Computed values

We ran HSEsol on a tin-for-hafnium substitution (site 1 of 3) in trigonal Hf₃SSe₅ in P3m1, #156 (1 in 12) and found that its calculated gap between the highest occupied and lowest unoccupied levels is 0.184 eV.
When O substituting for N (next to 2 Al and 2 Ga) in AlGa2N3 in Cmc21 (16.7% O) is calculated with HSEsol (remark: doubtful), the total magnetic moment per cell is 0.197 μB and the maximum spin magnetic moment on a single atom is 0.035 μB.
We ran PBE on monoclinic As₆NbP₂Ta₃ in Cm, #8 and found that its cell volume per atom is 17.8 Å³/atom.
When monoclinic Mo₂Nb₂S₃Se₃ in Pm, #6 is calculated with PBE, the average DOS within approximately ±0.4 eV of the Fermi level is 0.436 states/eV per atom and the ΔE_mix vs. P21/m NbMoSe₃ and P21/m NbMoS₃ is 12.02 meV per atom.
When WCrO6 in Pmma is calculated with PET-MAD-S 1.6 (machine-learned potential) (remark: doubtful: it relaxed to a cell whose proportions differ from the given one's by over 8%), the frequency of the highest optical mode at Γ in the computed cell is 1025 1/cm.
We ran r2SCAN+SOC on a free-standing 2D crystal of tetragonal AgCdSb₃ in I4mm, #107 (3 layers) and found that its average DOS within approximately ±0.2 eV of the Fermi level is 0.394 states/eV per atom.
When the (110) face of cubic PtSiZr in F-43m, #216 (10.7 Å film) is calculated with rev-vdW-DF2, the EA is 3.97 eV.
We ran rev-vdW-DF2 on a free-standing 2D crystal of rhombohedral Sb₂SnTe₄ in R-3m, #166 (1 layer) and found that its EA is 4.44 eV.
When MoSiC2 in P63mc is calculated with r²SCAN, the average DOS within approximately ±0.4 eV of the Fermi level is 0.420 states/eV per atom.
As measured, bulk ZnS (6H, P63mc) has a band gap of 3.84 eV. When the (10-10) surface of 6H-ZnS in P63mc (10.9 Å film) is calculated with HSE06@PBE, the calculated band gap is 2.14 eV.
Measurements on undoped HfS2 (P-3m1) find a band gap of 1.96 eV. When a bismuth-for-hafnium substitution in 1T-hafnium(IV) sulfide in P-3m1, #164 (1 in 9) is calculated with r2SCAN+D3(BJ)-ATM, the calculated largest spacing between adjacent energy levels near the Fermi level is 1.552 eV and the calculated gap between the highest occupied and lowest unoccupied levels is 0.000 eV.
We ran r2SCAN+D3(BJ) on an indium-for-germanium substitution (next to 6 Se) in trigonal GeSSe in P-3m1, #164 (4.17% In) and found that its average DOS within approximately ±0.4 eV of the Fermi level is 0.174 states/eV per atom.
We ran HSE06@PBE on orthorhombic caesium lead bromide and found that its calculated Eg (direct) is 3.826 eV.
We ran SevenNet-0 (machine-learned potential) on the (10-10) face of wurtzite gallium mononitride (5.6 Å film) and found that its surface energy γ is 1.36 J/m².
When PbWO4 (I41/a) is measured, the band gap is 4.7 eV (thermoluminescence and photocurrent). We ran HSE06@PBE on stolzite (lead tungsten oxide) and found that its calculated band gap is 4.64 eV.
When V substituting for Ti (site 2 of 3) in TiSiC2 in P3m1 (1 in 12) is calculated with PET-OMat-S+D3(BJ) (machine-learned potential), the substitution energy is 0.31 eV.
We ran RPBE on the (100) face of orthorhombic RuSeTe in Pmn2₁, #31 (7.9 Å film) and found that its IP is 4.50 eV.
We ran WC on Al substituting for Cd in Mg2CdZnTe4 in P3m1 (1 in 4) (remark: doubtful: the moment doesn't fit the electron count, so bands are partly filled on this k-mesh) and found that its total magnetic moment per cell is 0.506 μB and its maximum spin magnetic moment on a single atom is 0.130 μB.
We ran r²SCAN on a neutral carbon-site vacancy in cubic CGe₃Si₄ in P-43m, #215 (64-atom cell) and found that its average DOS within approximately ±0.4 eV of the Fermi level is 0.146 states/eV per atom.
When the (11-20) face of trigonal CdMgS₄Zn₂ in P3m1, #156 (6.0 Å film) is calculated with PET-MAD-S 1.6 (machine-learned potential), the surface energy γ is 0.52 J/m².
We ran PBEsol on a (111)-oriented film of Au (gold) (about 12 Å thick, with Ni for the outermost Au) and found that its calculated band gap is 0.00 eV.
We ran PBE+D3(BJ) on a free-standing 2D crystal of monoclinic S₂Se₂SnTi in Pm, #6 (1 layer) and found that its cleavage energy is 0.39 J/m².
When the (010) surface of Ta3CN2 in Amm2 (18.5 Å film) is calculated with PBE, the WF is 4.45 eV.
When Cl substituting for O in Si2N2O in Cmc21 (1 in 6) is calculated with PBE, the calculated largest spacing between adjacent energy levels near the Fermi level is 3.675 eV and the calculated gap between the highest occupied and lowest unoccupied levels is 0.319 eV.